Task: estimate the DFT-r2SCAN result for tetragonal Ba₂Sr₂Se₃Te (space group I4/mmm).
Answer: hole mass (harmonic mean over directions) 0.461 m_e

Task: estimate the DFT-PBEsol result for a 2D sheet of WMoS₃Se.
Answer: hole mass (harmonic mean over directions) 0.507 m_e

Q: What does revTPSS give for trigonal RbNiO₆I (space group P312) (4.5 GPa) (remark: doubtful)?
A: The hole mass (harmonic mean over directions) is 3.737 m_e.

Q: What does DFT-r2SCAN give for Ti2RuNiAs2 (space group I-42d)?
A: The hole mass (harmonic mean over directions) is 0.612 m_e.

Task: estimate the r2SCAN+D4 result for orthorhombic BaP₂O₄H₄ (space group Ccce).
Answer: hole mass (harmonic mean over directions) 1.511 m_e

Q: What does DFT-PBEsol give for orthorhombic cesium lead bromide?
A: The hole mass (harmonic mean over directions) is 1.410 m_e.
Measurements on it find a hole mass of 0.26 m_e (angle-resolved photoelectron spectroscopy).

Task: estimate the optB88-vdW result for tetragonal sodium hydrogen selenide (space group P4mm) (remark: doubtful).
Answer: hole mass (harmonic mean over directions) 1.232 m_e

Q: What does DFT-PBEsol give for KBaP (space group F-43m) (+1.2% biaxial strain in the (110) plane) (remark: doubtful)?
A: The hole mass (harmonic mean over directions) is 1.275 m_e.

Task: estimate the DFT (LDA) result for monoclinic C₂BiO₃ (space group C2/m).
Answer: hole mass (harmonic mean over directions) 0.607 m_e

Q: What does DFT-r2SCAN give for tetragonal CaTiN₂ (space group I4̄2d)?
A: The hole mass (harmonic mean over directions) is 1.182 m_e.

Q: What does r2SCAN+rVV10 give for monoclinic C₄H₈N₂S₂ (space group C2/c) (remark: doubtful)?
A: The hole mass (harmonic mean over directions) is 4.282 m_e.

Q: What does DFT-PBEsol give for perovskite thallium manganese fluoride (remark: doubtful)?
A: The hole mass (harmonic mean over directions) is 2.877 m_e.

Task: estimate the DFT-PBEsol result for tetragonal Ba₂OTe (space group P4/nmm).
Answer: hole mass (harmonic mean over directions) 0.669 m_e and median energy of the optical transitions 5.130 eV

Task: estimate the DFT-PBEsol result for monoclinic gadolinium stannate (space group C2/m).
Answer: hole mass (harmonic mean over directions) 2.099 m_e and largest spin moment on one atom 6.782 μB
When Gd2Sn2O7 (pyrochlore, Fd-3m) is measured, the ordered moment is 6 μB (for Gd, 0.1 K, powder neutron diffraction).

Q: What does DFT-r2SCAN give for rhombohedral MgPb₄S₄Se (space group R3m)?
A: The hole mass (harmonic mean over directions) is 0.185 m_e.

Task: estimate the DFT-r2SCAN result for tetragonal Al₅As₄Bi (space group I4̄).
Answer: hole mass (harmonic mean over directions) 0.234 m_e, shear modulus (Hill average) 40.70 GPa, Young's modulus (Hill average) 102.0 GPa, elastic constant C11 114.6 GPa and elastic constant C12 41.15 GPa

Q: What does DFT-r2SCAN give for low cristobalite (silica) (shear strain of +4.5% between the [001] and [100] directions) (remark: doubtful: two programs disagree under PBEsol)?
A: The hole mass (harmonic mean over directions) is 1.925 m_e.

Task: estimate the TPSS result for orthorhombic RbAuS₂ (space group Cmcm) (remark: doubtful).
Answer: hole mass (harmonic mean over directions) 1.271 m_e

Task: estimate the DFT (LDA) result for orthorhombic ordered Ga₀.₅Al₀.₅Sb (space group Pmm2).
Answer: hole mass (harmonic mean over directions) 0.088 m_e

Task: estimate the DFT (LDA) result for C10H4Br2N4S4 (space group P21/c) (at 1 GPa).
Answer: hole mass (harmonic mean over directions) 1.072 m_e

Task: estimate the WC result for RbZn2Br5 (space group C2).
Answer: hole mass (harmonic mean over directions) 2.463 m_e

Task: estimate the TASK result for CH3GeNO (space group Pnma).
Answer: hole mass (harmonic mean over directions) 3.477 m_e

Q: What does MS2 give for tetragonal CClSb (space group I4mm) (1.5 GPa)?
A: The hole mass (harmonic mean over directions) is 0.982 m_e.

Q: What does SCAN give for CsKSe (space group P4/nmm) (on the lattice of CsTlSe)?
A: The hole mass (harmonic mean over directions) is 1.611 m_e and the median energy of the optical transitions is 5.836 eV.

Q: What does DFT-PBEsol give for Al4SiC4 (space group P63mc) (-2% biaxial strain in the (0001) plane)?
A: The hole mass (harmonic mean over directions) is 1.034 m_e, the energy relative to the unstrained cell is 14.80 meV/atom and the mean in-plane stress, positive in tension is -10.29 GPa.

Task: estimate the DFT-PBEsol result for La3CuTiS7 (space group P63) (remark: doubtful).
Answer: hole mass (harmonic mean over directions) 1.957 m_e

Task: estimate the DFT-r2SCAN result for triclinic Cu₃AgGe₂S₄Se₂ (space group P1).
Answer: hole mass (harmonic mean over directions) 0.288 m_e

Task: estimate the DFT-PBEsol result for orthorhombic sodium thioarsenate (space group Pmn2₁) (remark: doubtful).
Answer: hole mass (harmonic mean over directions) 2.833 m_e

Task: estimate the HLE17 result for monoclinic Sn₃SiS₄Se₄ (space group P2/m) (-0.75% (100) biaxial strain).
Answer: hole mass (harmonic mean over directions) 0.575 m_e

Q: What does DFT (LDA) give for tetragonal ordered Si₀.₅Sn₀.₅ (space group I4̄) (-0.8% (001) biaxial strain)?
A: The hole mass (harmonic mean over directions) is 0.097 m_e.

Q: What does r2SCAN+D3(BJ) give for Ag6AsPS6 (space group R3) (at 0.5 GPa)?
A: The hole mass (harmonic mean over directions) is 0.499 m_e.

Q: What does DFT-r2SCAN give for a 2D sheet of indium monoselenide?
A: The hole mass (harmonic mean over directions) is 3.946 m_e.